ZnGeN2 in R3m | PBE+D3(BJ) | arithmetic mean of the Voigt and Reuss shear moduli 76.00 GPa | VRH-averaged elastic modulus E 196.1 GPa | elastic modulus C11 274.2 GPa | elastic modulus C12 113.1 GPa | elastic modulus C13 78.81 GPa | elastic modulus C33 309.8 GPa
MoN in P63/mmc | PET-OMat-S (machine-learned potential) | arithmetic mean of the Voigt and Reuss shear moduli 203.1 GPa | VRH-averaged elastic modulus E 511.9 GPa | elastic modulus C11 581.8 GPa | elastic modulus C12 227.2 GPa | elastic modulus C13 216.2 GPa | elastic modulus C33 737.9 GPa [measured: MoN (P63mc): shear modulus = 190 GPa (ultrasonic sound velocities)]